Formula  Symmetry  Case  expt.  Method  Remark  Magnetic moment [Bohr magnetons per atom]
monoclinic BaSr2NiS4  No. 15  -  -  r²SCAN50  not the ground state  0.25
orthorhombic LaMnSi2  No. 63  -  net moment 0.45 μB/atom (extrapolated to infinite field, at 4.2 K, by magnetic measurements, on a polycrystal)  SOGGA  -  0.46
tetragonal CrPt4  No. 87  -  -  DFT-PBEsol  not the ground state  0.21
rhombohedral ScSbNi2O6  No. 146  -  -  SCAN+rVV10  not the ground state  0.40
Mn2RuAl3  P4/mmm  -  -  DFT (LDA)  -  0.66
orthorhombic AlCoRuNi  No. 47  -  -  DFT (LDA)  -  0.55
orthorhombic CuGeO3  -  uniaxial strain ε = -0.5% along [010]  -  LDA+U  not the ground state  0.20
tetragonal Pt4Ni  No. 87  -  -  PBEsol+SOC  -  0.18
wolframite-type NiWO4  -  (010) in-plane biaxial strain of +1.5%, no out-of-plane cell relaxation  -  optB88-vdW  not the ground state  0.33
L12 Ni3Fe  Pm-3m  -  saturation moment per atom 1.2 μB (Cu3Au type, 0 K, ordered state)  HSE12s  -  1.54
tetragonal PdNiCuSi  No. 119  at the lattice parameters of PdNiCuGa  -  DFT-r2SCAN  -  0.00
tetragonal Mn4Al3GaGe4  No. 107  -  -  DFT-r2SCAN  -  0.79
rhombohedral MnSnBr6  No. 148  -  -  HISS  -  0.00
trigonal Ce2O2Se  No. 164  -  -  HSE03  -  0.40
monoclinic Ru2Co2Ni  No. 10  -  -  DFT-r2SCAN  -  0.95
NbCo5  F-43m  at 6 GPa  -  optB86b-vdW  -  0.82